PET-OMat-S (machine-learned potential) gives CsCdF2I (Pmmm) (+1% biaxial strain in the (001) plane) a strain energy Es of 1.008 meV atom⁻¹ and an average in-plane stress (tensile positive) of 0.570 GPa. When MgO (fcc, Fm-3m) is measured, the formation enthalpy is -143.84 kcal/mol (298 K). GGA-PBEsol gives MgO (R-3m) a formation enthalpy of -2.76 eV atom⁻¹. When PtS2 (P-3m1) is measured, the highest zone-centre phonon is 343 cm⁻¹ (film, Raman). rev-vdW-DF2 predicts that 1T-PtS2 (P-3m1) (remark: without LO-TO splitting) has a top zone-centre optical mode of 326 cm-1. GGA-PBE gives a sheet of NbS2 an E_vac − EF of 6.06 eV. Measurements on CoSi (P213) find a bulk modulus of 207 GPa. MACE-MPA-0 (machine-learned potential) predicts that B20 CoSi has a K0 of 254 GPa. vdW-DF-cx gives a 2D slab of ordered Sn0.5Ge0.5Bi2Se4 (+2% biaxial strain in its plane) (remark: doubtful) an E_vac − EF of 5.81 eV. When AlAs (F-43m) is measured, the smallest direct gap is 3.0 eV (300 K). GW (G₀W₀@PBE) gives zinc-blende AlAs a calculated lowest direct band-gap energy E_dir of 2.476 eV. GGA-PBEsol predicts that InGaAlSb3 (#8) has a transverse wave speed cT in a polycrystalline solid of 2.257 km s⁻¹ and a θD^el of 238.8 K. r²SCAN predicts that V2Te3 (P-31c) (remark: doubtful: it includes the strain energy of another functional's geometry) has a formation enthalpy of -0.51 eV atom⁻¹. DFT-LDA gives IrAl2 (P4/mmm) (+1.5% uniaxial strain along [110]) a cell volume per atom of 16.7 Å³/atom. GGA-PBE predicts that Ba2AlSbO6 (#123) has a K0 of 135 GPa. GGA-PBE gives PbHgSSe (#25) a N(E) within ~0.2 eV of EF of 0.099 states/eV per atom. GGA-PBE gives GeSiO4 (C2) an a-axis length of 9.009 angstrom, a b-axis lattice constant of 5.107 angstrom, a c lattice constant of 8.498 angstrom, a calculated density of 2.798 g/cm3, an average nearest-neighbour interatomic distance of 1.683 angstrom and an angle between the a and c axes of the conventional cell of 90.97 degrees. RPBE gives NbTi (Pm-3m) a N(E) within ~0.2 eV of EF of 1.917 states/eV per atom and an average Fermi velocity of 3.961 10⁵ m/s. r²SCAN gives Rh3CoO6 (#38) a maximum site-projected spin moment of 2.610 μ_B. r²SCAN gives MgAg2Al (#225) a C44 of 67.21 GPa and a VRH Poisson's ratio of 0.320. HSE06@PBE predicts that MgGeO2 (P4mm) has a calculated band gap Eg of 2.04 eV. As measured, unstrained Rb2Cr2O7 (C2/c) has a volume of 17.69 Å³/atom (diffraction). PET-OMat-S (machine-learned potential) predicts that Rb2Cr2O7 (#15) (-3% uniaxial strain along [010]) has a cell volume per atom of 19.0 Å³/atom. MS2 predicts that RhCo (Pm-3m) (remark: doubtful: it includes the strain energy of another functional's geometry) has an energy relative to the P-6m2 phase of -107.1 meV atom⁻¹. GGA-PBE predicts that NbW2MoS8 (#44) (remark: doubtful: it includes the strain energy of another functional's geometry) has a formation enthalpy of -0.95 eV atom⁻¹. GGA-PBEsol predicts that ScGaN2 (R-3m) has a cell volume per atom of 10.3 Å³/atom. r2SCAN+rVV10 predicts that ZrSn4S8Se2 (#156) (+1.5% biaxial strain in the (0001) plane) has a calculated band gap Eg of 0.99 eV. Measurements on unstrained LaScO3 (Pnma) find a band gap of 6.0 eV (onset of optical conductivity). DFT-LDA gives orthorhombic LaScO3 (Pnma) (+1.2% biaxial strain in the (001) plane) a calculated band gap Eg of 4.01 eV. GGA-PBE predicts that LaLuO3 (P3m1) (-2.4% biaxial strain in the (0001) plane) has a cell volume per atom of 14.4 Å³/atom.